Computed values

compound	space group	case	theory	remark	result	measured
Mn$_{3}$Co$_{3}$GaGe	No. 99	-	rSCAN	-	electronic DOS in a window of about ±0.2 eV centered on the Fermi energy 0.795 states/eV per atom; spin polarisation near the Fermi level -16.07 %; max. atomic spin moment m$_{s}$ 2.903 Bohr magnetons	-
NiMgTi2O6	R3	-	rigid-ion Morse (force field)	-	lowest Γ-point phonon frequency excluding acoustic modes (imaginary reported as negative) 180.4 cm⁻¹	-
ZrSnS$_{3}$Se	No. 156	-	PBE+D3(BJ)	-	enthalpy of formation -1.07 eV atom⁻¹	-
GaAlO$_{3}$	No. 8	(100)-plane biaxial strain: -1.6%	PBEsol	-	lattice parameter along the a axis 12.23 Å; lattice constant b 2.936 Å; unit cell dimension c 5.646 Å; volumetric mass density 4.870 g/cc; nearest-neighbor distance averaged over all atoms 1.820 Å; shortest O nearest-neighbour distance 1.771 Å	-
Pd2AuBi	Fm-3m	-	PBE	without LO-TO splitting	highest Γ-point phonon frequency 122 cm⁻¹	-
NaKNiF$_{4}$	No. 107	(001)-plane biaxial strain: +2.4%	LDA+U	-	net magnetization 0.29 μ_B/atom	-
Na3Li3As2	P3m1	-	RPBE	-	volume 22.2 Å³ per atom	-
Mg$_{2}$TiSnO$_{6}$	No. 146	-	PBE	-	direction-averaged hole mass m$_{h}$ (harmonic mean) 1.752 m₀	-
La$_{2}$Si$_{2}$O$_{7}$	No. 11	(001)-plane biaxial strain: +0.5%	PET-OMat-S (machine-learned potential)	-	volume 15.2 Å³ per atom	unstrained La2Si2O7 (P-1): volume = 13.17 Å³/atom (diffraction)
4H-SiC	No. 186	(0001)-plane biaxial strain: -1.6%	PBE0	-	theoretical band gap 3.98 eV	unstrained SiC (4H, P63mc): band gap = 3.23 eV (approximate)
GaAlNP	P3m1	-	HSE06+D3(BJ)	-	theoretical band gap 0.00 eV	-
monoclinic In4TeSeS2	Pm	-2.25% biaxial strain in the (001) plane, other dimensions held	HSE06@PBE	-	theoretical band gap 0.68 eV	-
HfZr$_{2}$CN$_{2}$	No. 156	(11-20)-plane biaxial strain: -1%	PET-OMAD-S (machine-learned potential)	-	E(ε) − E(0) 3.593 meV/atom; avg. in-plane stress (+ = tension) -4.856 GPa	-
FeCoB$_{2}$	No. 119	-	SevenNet-l3i5 (machine-learned potential)	without LO-TO splitting	highest Γ-point phonon frequency 639 cm⁻¹	-
rock-salt SrS	No. 225	3 GPa	GW (G0W0@PBE)	-	theoretical minimum direct band gap 4.463 eV	SrS (NaCl type, Fm-3m) at ambient pressure: smallest direct gap = 4.83 eV (single crystal, 2 K, direct gap at X point)
Zr$_{3}$Ti$_{3}$In$_{2}$C$_{2}$	No. 115	(001)-plane biaxial strain: +2.25%	PBE	-	electronic DOS in a window of about ±0.2 eV centered on the Fermi energy 0.735 states/eV per atom; E(ε) − E(0) 14.22 meV/atom; avg. in-plane stress (+ = tension) 6.169 GPa	-
NiCo$_{2}$Te$_{4}$	No. 227	-	PET-OMat-S (machine-learned potential)	-	bulk modulus B 86 GPa	-
IrNi$_{3}$Si$_{4}$	No. 26	-	PBE+rVV10L	-	electronic DOS in a window of about ±0.4 eV centered on the Fermi energy 0.300 states/eV per atom	-
KCu4S3	P4/mmm	-	PBE	-	enthalpy of formation -0.48 eV atom⁻¹	-
RbIn$_{2}$FeF$_{10}$	No. 51	-	PBE+U	-	max. atomic spin moment m$_{s}$ 4.430 Bohr magnetons	-
orthorhombic tridymite (SiO$_{2}$)	No. 20	ε_[010] = +1.5%, uniaxial	revPBE	doubtful	direction-averaged hole mass m$_{h}$ (harmonic mean) 2.721 m₀	-
Si$_{2}$GeO$_{6}$	No. 5	(010)-plane biaxial strain: +1.6%	PBE	without LO-TO splitting	highest Γ-point phonon frequency 1090 cm⁻¹	-
SnSiC$_{2}$	No. 115	(110)-plane biaxial strain: -1.5%	PBEsol	-	(110) out-of-plane strain 1.218 %	-
rutile TiO2	P42/mnm	-	rigid-ion Morse (force field)	-	volume 10.5 Å³ per atom	volume = 10.40 Å³/atom (diffraction)